DFT results

| crystal | symmetry | system | lab value | functional | remark | computed band gap [eV] |
|---|---|---|---|---|---|---|
| D019 WCo$_{3}$ | P6$_{3}$/mmc | - | - | MS-PBEl | - | 0.00 |
| BaSrMgGa2P4 | Cm | - | - | HSE06 | - | 0.89 |
| AgCu8 | R-3 | - | - | MVS | - | 0.00 |
| NiPt$_{3}$ | Pm$\bar{3}$m | using the NiCd$_{3}$ cell parameters | - | LDA (VWN) | - | 0.00 |
| Hf3Ge2 | P4/mbm | +2.25% shear strain between [001] and [110] | unstrained Hf3Ge2 (P4/mbm): band gap 0 eV (metallic, no gap) | MS1 | - | 0.00 |
| stannous selenide | I4/mmm | using the PbSe cell parameters | unstrained SnSe (phase not stated): band gap 0.9 eV (indirect, bulk) | r²SCAN+rVV10 | - | 0.34 |
| matlockite-type PbFBr | - | - | - | DD-r²SCANH | - | 4.19 |
| Cd$_{6}$Zn$_{2}$Se$_{5}$Te$_{3}$ | P3m1 | applied [0001]–[1$\bar{1}$00] shear of +1.5% | - | PBEsol | doubtful: the gap is so narrow that the bands may be crossed or inverted | 0.02 |